rhombohedral magnesium metagermanate (R32) by PET-OMat-S (machine-learned potential) → Hill shear modulus 92.18 GPa, E_VRH 233.9 GPa, single-crystal elastic constant C11 294.6 GPa, single-crystal elastic constant C12 119.0 GPa, single-crystal elastic constant C13 92.71 GPa, single-crystal elastic constant C33 319.8 GPa
triclinic RbAsCl3F (P1), -1.5% (001) biaxial strain by SevenNet-l3i5 (machine-learned potential) (remark: doubtful: it relaxed to a cell whose proportions differ from the given one's by over 8%) → strain energy 0.543 meV per atom, mean biaxial stress (tension positive) -0.192 GPa
triclinic AgC2SeSO6F6 (P1) by r2SCAN meta-GGA → electronic DOS in a window of about ±0.4 eV centered on the Fermi energy 0.143 states/eV per atom
LiYAuTl (F-43m) by GGA-PBEsol (remark: doubtful: the gap is so narrow that the bands may be crossed or inverted) → calculated band-gap energy 0.07 eV
cubic Sc2ZnIn intermetallic (Fm-3m), at the lattice parameters of Sc2ZnAl by GGA-PBEsol → e-ph coupling constant 0.166, mean free path l_e of conduction electrons at 300 K 6.631 nm
tetragonal Mg2TeH2 (I4/mmm) by GGA-PBEsol (remark: without LO-TO splitting) → highest-frequency Γ mode without LO–TO splitting 1065 1/cm
orthorhombic Sn2Si5C (Cmm2) by r2SCAN meta-GGA → a-axis lattice constant 7.620 angstrom, b lattice parameter 7.761 angstrom, c 5.512 angstrom, density 3.972 g/cm^3, nearest-neighbor distance averaged over all atoms 2.215 angstrom
orthorhombic Ti5Cu intermetallic (Cmmm) by GGA-PBEsol → electronic DOS in a window of about ±0.2 eV centered on the Fermi energy 1.581 states/eV per atom, Hill shear modulus 35.59 GPa, E_VRH 96.89 GPa, Poisson's ratio (Voigt–Reuss–Hill average) 0.361, aggregate compressional wave velocity V_P 5.554 km/s, transverse sound velocity v_t of the polycrystalline aggregate 2.588 km/s
hexagonal MgNb2B6 (magnesium niobium boride) (P6/mmm) by GGA-PBEsol (remark: without LO-TO splitting) → highest-frequency Γ mode without LO–TO splitting 872 1/cm
Heusler Co2MnGa by rev-vdW-DF2 (remark: without LO-TO splitting) → highest-frequency Γ mode without LO–TO splitting 262 1/cm; vs measured: Co2MnGa (Fm-3m): highest zone-centre phonon 260 cm⁻¹ (film, room-temperature infrared reflectance and transmittance)
orthorhombic SnGe9 (tin germanide) (Imm2) by GGA-PBEsol → transverse sound velocity v_t of the polycrystalline aggregate 2.827 km/s, elastic Debye temperature θ_D 323.3 K
triclinic MgZn2In2Se6 (magnesium zinc indium selenide) (P1), +1% (100) biaxial strain by revPBE0 → calculated minimum direct band gap 2.663 eV
Sb4Se4Br3Cl (P3m1) by r²SCAN+D3(BJ) → formation energy per atom -0.56 eV/atom
orthorhombic YScPdAg intermetallic (Amm2) by rMS-RPBEl → calculated band-gap energy 0.00 eV
Mg2LuAs2 (P-3m1), on the lattice of Mg2LaAs2 by PBEsol+SOC → electronic DOS in a window of about ±0.2 eV centered on the Fermi energy 0.434 states/eV per atom
Li2Ba2PAs (P-6m2) by DFT-LDA → formation energy per atom -0.99 eV/atom
rhombohedral CsIrSe2 (cesium iridium selenide) (R3m) by SevenNet-l3i5 (machine-learned potential) → formation energy per atom -0.54 eV/atom
tetragonal GdCuOSe (P4/nmm), uniaxially strained by +1.5% along [100] by HSE06 hybrid DFT → calculated band-gap energy 2.22 eV
rhombohedral Ga7P4Sb3 (R3m) by GGA-PBEsol → cell volume per atom 23.6 Å³ per atom
Ba2SrNa (P4mm) by GGA-PBEsol (remark: doubtful) → electron-phonon resistivity at 300 K 85.9 uOhm cm
tetragonal La3Ge (lanthanum germanide) (I4/mmm) by AM05 → formation energy per atom -0.38 eV/atom
orthorhombic Mg5Ag3 intermetallic (Cmmm) by GGA-PBEsol → electron-phonon resistivity at 300 K 5.1 uOhm cm
Sc3Pb2 (R-3m) by PET-OMAD-S (machine-learned potential) → softest optical mode frequency at q = 0 (negative if unstable) 33.92 1/cm
Mg3Zn3S2Te3Se (Cm), +2% uniaxial strain along [010], other dimensions held by N12-SX → calculated band-gap energy 2.59 eV
Nb4Rh4Sn3Sb (P-43m), -1% biaxial strain in the (111) plane by r2SCAN meta-GGA → cell volume per atom 19.4 Å³ per atom
NiPtPb2 (P-3m1) by r2SCAN meta-GGA → density 13.55 g/cm^3, nearest-neighbor distance averaged over all atoms 2.691 angstrom, a-axis lattice constant 4.229 angstrom, c 5.289 angstrom, mean Pb-site bond distance (CN = 6) 2.778 angstrom
orthorhombic Hf3TiIn intermetallic (Imm2), uniaxially strained by +2% along [100] by HSE06 hybrid DFT → electronic DOS in a window of about ±0.2 eV centered on the Fermi energy 0.583 states/eV per atom, strain energy 2.430 meV per atom, uniaxial stress (tension positive) 1.794 GPa
LaScCS (R3m) by HSE06 hybrid DFT → softest optical mode frequency at q = 0 (negative if unstable) 126.1 1/cm
rhombohedral Al5Bi2As2Sb (R3m) by GGA-PBEsol → cell volume per atom 27.6 Å³ per atom
hexagonal HfWRuC (hafnium tungsten ruthenium carbide) (P-6m2) by GGA-PBEsol → electronic DOS in a window of about ±0.2 eV centered on the Fermi energy 0.480 states/eV per atom, Hill shear modulus 119.0 GPa, E_VRH 310.4 GPa, single-crystal elastic constant C11 434.4 GPa, single-crystal elastic constant C12 172.0 GPa, single-crystal elastic constant C13 165.2 GPa
triclinic Li2AlInSeS3 (P1) by r²SCAN+D4 (remark: doubtful: it includes the strain energy of another functional's geometry) → formation energy per atom -1.31 eV/atom
LiNaSO4 (I-4) by AFQMC → cohesive energy 4.390 eV/atom